Computed values

cubic BAs in F-43m, no. 216, +2% strain applied along the [001] axis; GW (G0W0@PBEsol); calculated energy band gap 1.64 eV; vs experiment: unstrained BAs (zincblende, F-43m): band gap = 1.82 eV
Zr4Sc2C3 in C2/m, no. 12; HSE06; calculated energy band gap 0.00 eV
In3AlSb4 in Pmm2; evGW@r2SCAN; calculated energy band gap 0.81 eV
Al4SiGe3P4 in Cm, no. 8; PBEsol+D3; calculated energy band gap 0.60 eV
In4P3As in P3m1, no. 156; DD-RSH-CAM; calculated energy band gap 1.07 eV
SiP in P-3m1, no. 164; HSE06+D3(BJ); calculated energy band gap 1.03 eV; vs experiment: SiP (Cmc21): band gap = 1.71 eV
Ti2VC3 in Immm, no. 71; HISS; calculated energy band gap 0.00 eV
CdHgSe2 in I-42d, no. 122; HSE06; calculated energy band gap 0.63 eV
LaRhGe3 in I4mm, on the lattice of LaCoGe3; r2SCAN; calculated energy band gap 0.00 eV; vs experiment: unstrained LaRhGe3 (I4mm): band gap = 0 eV (a metal, no gap)
Na2TeI6 in P-31m, no. 162; r2SCAN+D3(BJ); calculated energy band gap 2.14 eV
CdIn2SiO6 in R3, +0.75% biaxial strain in the (0001) plane; B3LYP; calculated energy band gap 3.32 eV
ScAl3N4 in Amm2, no. 38, -2.4% [010] uniaxial strain, lateral dimensions fixed; HSE06; calculated energy band gap 4.08 eV